First-principles data

[DFT (r2SCAN)] BaPbScNbO6 (R3): mass per unit volume = 6.938 g cm⁻³, mean distance to the closest neighbouring atom = 2.143 Å, unit-cell edge length a = 5.784 Å, c = 14.34 Å, ⟨dNN⟩ (Pb site, 12-fold coordination) = 2.917 Å
[vdW-DF-cx] cubic aluminium nitride (F-43m) (remark: doubtful): direction-averaged hole mass mh (harmonic mean) = 0.663 m_e
[DFT (r2SCAN)] monoclinic Co2CuPtNi2Si6 (Pm): unit-cell edge length a = 6.534 Å, lattice parameter b = 3.744 Å, c = 6.845 Å, mass per unit volume = 6.941 g cm⁻³, mean distance to the closest neighbouring atom = 2.295 Å, conventional unit cell angle β = 108.9 °
[hybrid DFT (HSE06)] Na2InGaSe4 (I-4): theoretical lowest direct bandgap = 2.619 eV, direction-averaged hole mass mh (harmonic mean) = 0.559 m_e
[DFT (r2SCAN)] orthorhombic Hf4Co (Ibam): atomic volume = 19.7 Å^3/atom
[DFT (LDA)] rhombohedral VIn3O6 (R3), no spin (remark: doubtful: it includes the strain energy of another functional's geometry): energy difference E − EFM (reference initialized as FM) = 322.6 meV per V atom
[SevenNet-l3i5 (machine-learned potential)] MnFePtCo (Imm2), -2.4% uniaxial strain along [100]: ΔE vs. the undeformed cell = -0.452 meV per atom, uniaxial stress σ (positive in tension) = 0.236 GPa
[DFT-PBEsol] trigonal SrIr2O6 (P-31m), +2.25% uniaxial strain along [0001]: magnetic moment = 0.18 μB per atom
[DFT (LDA)] hexagonal VPtGa (P63/mmc) (remark: not the ground state; doubtful): atomic volume = 13.8 Å^3/atom
[DFT (r2SCAN)] tetragonal MnCu2Ga (P4/mmm) (remark: not the ground state): formation energy from the elements = -0.10 eV per atom
[PBEsol+D3(BJ)] orthorhombic Cd2Hg3S4Se (Imm2) (remark: doubtful: it includes the strain energy of another functional's geometry): formation energy from the elements = -0.35 eV per atom
[hybrid DFT (HSE06)] monoclinic iridium monosilicide (IrSi) (P21/c), -2.4% biaxial strain in the (001) plane: ΔE vs. the undeformed cell = 20.91 meV per atom, avg. in-plane stress (+ = tension) = -10.38 GPa
[DFT-PBEsol] W3AlN4 (Fmm2): density of states within about 0.4 eV of the Fermi energy = 0.328 states/eV per atom
[DFT (r2SCAN)] monoclinic BiInSb2Te6 (C2), Imm2 order with 67% unlike pairs: density of states within about 0.4 eV of the Fermi energy = 0.416 states/eV per atom
[CHGNet 0.3.0 (machine-learned potential)] tetragonal SnSi7 (I-42m): atomic volume = 22.2 Å^3/atom
[r2SCAN+rVV10] orthorhombic VHf2TaSi4 (Pmmm): density of states within about 0.2 eV of the Fermi energy = 0.451 states/eV per atom
[DFT-PBEsol] fergusonite YNbO4 (C2/c): K0 = 154 GPa
[DFT (r2SCAN)] orthorhombic LiAlHf2O6 (Pmm2): atomic volume = 12.5 Å^3/atom
[rev-vdW-DF2] monoclinic molybdenum diphosphide (MoP2) (C2/m), +2.4% uniaxial strain along [001], other dimensions held: theoretical bandgap energy = 0.00 eV [measured: unstrained MoP2 (orthorhombic Cmc21): band gap 0 eV (metallic, no gap)]
[optB88-vdW] tetragonal caesium superoxide, +2.4% biaxial strain in the (001) plane, other dimensions held (remark: without LO-TO splitting): highest phonon wavenumber at q = 0 (without LO–TO splitting) = 1111 cm⁻¹ [measured: unstrained CsO2 (I4/mmm): highest zone-centre phonon 1136 cm⁻¹ (single crystal, Raman)]
[DFT (r2SCAN)] hexagonal Zr3O (P6322), -0.5% biaxial strain in the (0001) plane: unit-cell edge length a = 5.624 Å, c = 5.217 Å, mass per unit volume = 6.733 g cm⁻³, mean distance to the closest neighbouring atom = 2.270 Å, minimum first-shell coordination distance d_min of O = 2.270 Å, longest center-to-vertex distance in the O coordination polyhedron = 2.270 Å [measured: Zr3O (P6322): a = 5.617, c = 5.185 Å (powder, doped, neutron diffraction)]
[PET-OMAD-S (machine-learned potential)] SnSi5C2 (Pmm2), +1.8% shear strain between [010] and [100]: ΔE vs. the undeformed cell = 1.171 meV per atom, shear stress σs = 1.357 GPa
[hybrid DFT (HSE06)] monoclinic InGaAl4As4P2 (Cm), on the lattice of InGaAl4Sb4P2: theoretical lowest direct bandgap = 1.017 eV, median photon energy of the optical transitions = 4.412 eV
[HSE12s] monoclinic silver chromium thiophosphate (AgCrP2S6) (P2/c), -2.4% uniaxial strain along [001] (remark: not the ground state): maximum local spin moment = 3.105 μB